First-principles data

AlAu5 (P4/mmm), +1.6% biaxial strain parallel to (001), zero out-of-plane strain by DFT-r2SCAN => average nearest-neighbor distance 2.761 Å, minimum distance from Au to its nearest neighbors 2.694 Å, largest Au–ligand distance in the first coordination shell 3.540 Å
hexagonal HgO, +2% strain along [11-20], no Poisson relaxation by r²SCAN+D3(BJ) (remark: doubtful) => hole effective mass m_h* harmonically averaged over directions 1.586 mₑ
Cl6K2Ta (Fm-3m) by DFT (LDA) => near-Fermi-level density of states (DOS, window half-width ≈ 0.2 eV) 0.929 states/eV per atom
GaRhZr (Pnma) by SevenNet-l3i5 (machine-learned potential) (remark: without LO-TO splitting) => highest-frequency Γ mode without LO–TO splitting 241 1/cm
C5H5N3S (P-1) by MS1 (remark: doubtful: it includes the strain energy of another functional's geometry) => ΔH_f 0.0 eV per atom
rock-salt SbSn (Fm-3m) by vdW-DF-C09 => bulk modulus K 56 GPa
C8H14O4 (P1), at 1 GPa by rVV10 => cell length a 5.503 Å, lattice parameter b 5.952 Å, cell length c 6.432 Å, volumetric mass density 1.457 g cm⁻³, average nearest-neighbor distance 1.104 Å, minimum distance from C to its nearest neighbors 1.096 Å
Ca2CuF8 (C2/m), +1% biaxial strain in the (010) plane by DFT-HSE06 => maximum site-projected spin moment 0.573 Bohr magnetons
Hf4TeSe3 (C2), -0.8% biaxial strain in the (010) plane by SCAN+rVV10 => energy difference ΔE with respect to the unstrained lattice 1.940 meV per atom, direction-averaged in-plane stress σ_ip (positive for tension) -1.988 GPa
PoTi (P63/mmc) by DFT-r2SCAN => theoretical E_g 0.0 eV
As2GeO7 (P63/m), in the unit cell of SiAs2O7 by DFT-r2SCAN (remark: doubtful) => hole effective mass m_h* harmonically averaged over directions 2.944 mₑ
Pt4Rb2S5Se (Cm) by DFT-r2SCAN (remark: doubtful: two programs disagree under PBEsol) => hole effective mass m_h* harmonically averaged over directions 1.273 mₑ
Mn2Zn3Zr (P4/mmm), under biaxial strain of -2% in the (001) plane by PET-OMat-S (machine-learned potential) => volume 15 Å³/atom
AgAl (Cmmm) by DFT-r2SCAN => ΔH_f 0.1 eV per atom
RbCuCaS2 (Cmme) by PET-OMAD-S (machine-learned potential) (remark: without LO-TO splitting) => highest-frequency Γ mode without LO–TO splitting 411 1/cm
AlAs2In (P3m1) by DFT-PBEsol => ΔH_f -0.3 eV per atom
C3Si5 (P-4m2) by DFT-HSE06 (remark: doubtful: the k-mesh, or the interpolation on it, may be too coarse) => near-Fermi-level density of states (DOS, window half-width ≈ 0.2 eV) 0.057 states/eV per atom
BaBiFSe2 (P4/nmm), uniaxial strain ε = +0.5% along [110] by AM05 => effective mass of electrons 0.15 mₑ
AlNaO2 (P63/mmc) by MS2 => effective mass of electrons 0.36 mₑ
CdO4Sc2 (Fd-3m), at 4 GPa by HLE17 => hole effective mass m_h* harmonically averaged over directions 1.143 mₑ
A15 IrV3 (Pm-3n) by vdW-DF3-opt2 => volume 13 Å³/atom; vs measured: volume 13.70 Å³/atom (diffraction)
FeO6Pb2Ta (P4/mmm), under biaxial strain of -3.6% in the (110) plane by DFT-PBEsol (remark: not the ground state; doubtful) => reflectance (589 nm) 21.29 %, refractive index at 589 nm 2.529, refractive index at 193 nm 2.079, k at 193 nm 1.889
AsSc5Te4 (Immm) by DFT-r2SCAN => Debye temperature (elastic) 289.4 K
orthorhombic BaSi2, at 6 GPa by PET-OMat-S (machine-learned potential) => volume 25 Å³/atom; vs measured: BaSi2 (Pnma) at ambient pressure: volume 29.03 Å³/atom (diffraction)
AlCrF6 (Fm-3m), in the unit cell of MoAlF6 by Hartree-Fock => maximum site-projected spin moment 2.923 Bohr magnetons
Co3NiRh (Imm2) by DFT-PBEsol => ΔH_f 0.1 eV per atom
Mn6Te5S (R3), +1.6% uniaxial strain along [11-20] by HISS => volume 24 Å³/atom
C5H5NO3S (P21/c), at 1.5 GPa by rVV10 => effective mass of electrons 1.98 mₑ
Ag2Au3BaMg (C2) by DFT-PBEsol => theoretical E_g 0.0 eV
Al3Ca2Ga5 (Amm2), under biaxial strain of +1% in the (010) plane by rSCAN => near-Fermi-level density of states (DOS, window half-width ≈ 0.2 eV) 0.209 states/eV per atom
C7H8O2Te (P-1), at 2 GPa by rVV10 => lowest optical phonon frequency at Γ (imaginary shown as negative) 38.91 1/cm
Cs3GaO6Tl2 (C2/m), under biaxial strain of -0.75% in the (010) plane by DFT-PBEsol => volume 17 Å³/atom